Simulation summary

Neutral antisite Se on the Sn sublattice (Se_{Sn}) in TaSnSe4 in P-3m1, No. 164 (relative to the pure elements, supercell of 24 atoms) was studied in PBE (remark: doubtful: it includes the strain energy of another functional's geometry), where its formation enthalpy equals 1.0 eV.
the ZnHgTe2 (11-20) surface in R3m, No. 160 (9.1 Å thick) was studied in PBE, where its mean distance to the closest neighbouring atom equals 2.686 Å, its film thickness t from the outermost nuclear positions equals 7.613 Å and its separation of the closest pair of atoms equals 2.628 Å.
Within LDA, a neutral vacancy on the Sb sublattice (V_{Sb}) (site 5 of 6) in Ga5AlSb6 in P3m1, No. 156 (relative to the pure elements, supercell of 36 atoms) (remark: doubtful: it includes the strain energy of another functional's geometry) is found to have a formation enthalpy of 3.4 eV.
the wurtzite ZnO (10-10) surface (5.7 Å thick) was studied in HSE06@PBE, where its CBM depth below vacuum equals 4.3 eV. As measured, it has an electron affinity of 4.6 eV ((10-10) face).
A (100) film of WO2 (approximately 10 Å thick, with Se on the outermost O sites) was studied in vdW-DF-cx, where its work function equals 4.1 eV.
The (11-20) surface of MnFeNi in P3m1 (3.7 Å film) was studied in r2SCAN (remark: doubtful), where its work function equals 4.5 eV.
Within SevenNet-l3i5 (machine-learned potential), a neutral vacancy on the Ti sublattice (V_{Ti}) in Ti2AlN MAX phase (relative to the pure elements, supercell of 32 atoms) is found to have a formation enthalpy of 2.9 eV.
the KMgNiO6I (11-20) surface in P312, No. 149 (5.2 Å thick) was studied in r2SCAN, where its ionization energy equals 6.2 eV.
the zinc-blende InSb (110) surface (11.5 Å thick) was studied in WC, where its ionization energy equals 4.4 eV. Experimentally, it has an ionisation energy of 4.77 eV (single crystal, (110) face, photoelectric threshold).
Within PBE, a neutral vacancy on the In sublattice (V_{In}) (next to 2 N and 2 P) in In3NPAs in Imm2, No. 44 (relative to the pure elements, supercell of 30 atoms) (remark: doubtful: it includes the strain energy of another functional's geometry) is found to have a formation enthalpy of 2.9 eV.
Within PBE+D3, a neutral vacancy on the N sublattice (V_{N}) in GaAlNAs in R3m, No. 160 (supercell of 28 atoms) is found to have a D(E) averaged from about 0.4 eV below to about 0.4 eV above E_F of 0.153 states/eV per atom.
HfZrPt2Se8 in C2/m, No. 12 was studied in PET-MAD-S 1.6+D3(BJ) (machine-learned potential), where its VRH shear modulus G equals 21.01 GPa, its Young's modulus E in the Hill approximation equals 52.93 GPa and its frequency of the highest optical mode at Γ in the computed cell equals 234.4 1/cm.
α2-Ti3Ga was studied in PBEsol, where its D(E) averaged from about 0.4 eV below to about 0.4 eV above E_F equals 1.004 states/eV per atom.
Within PET-OMat-S (machine-learned potential), a neutral vacancy on the Se sublattice (V_{Se}) (next to 3 W) in WTaSe4 in P-6m2, No. 187 (relative to the pure elements, supercell of 24 atoms) (remark: doubtful: it includes the strain energy of another functional's geometry) is found to have a formation enthalpy of 3.3 eV.
the AgBiS2 (11-20) surface in R-3m, No. 166 (6.2 Å thick) was studied in PBE, where its computed band gap E_g equals 0.7 eV. Experimentally, bulk AgBiS2 (cubic distorted rocksalt, Fm-3m) has an optical gap of 0.9 eV (bulk).
Within PBE, PtAuSn8 in C222 is found to have a min. optical phonon freq. at Γ (imag. as negative) of 37.71 1/cm.